Computed values

LaNiCu2 (R3m) was studied in hybrid DFT (HSE06), where its calculated band-gap energy equals 0.00 eV.
Within hybrid DFT (HSE06), D022 tantalum trialuminide (+2% (001) biaxial strain) is found to have a calculated band-gap energy of 0.00 eV. As measured, unstrained TaAl3 (I4/mmm) has a band gap of 0 eV (metallic, no gap).
B35 iron germanide was studied in rev-vdW-DF2, where its calculated band-gap energy equals 0.00 eV. Measurements on it find a band gap of 0 eV (hexagonal kagome (CoSn type), metallic, no gap).
Within hybrid DFT (HSE06), Sr2RuH6 (Fm-3m) is found to have a calculated band-gap energy of 3.59 eV.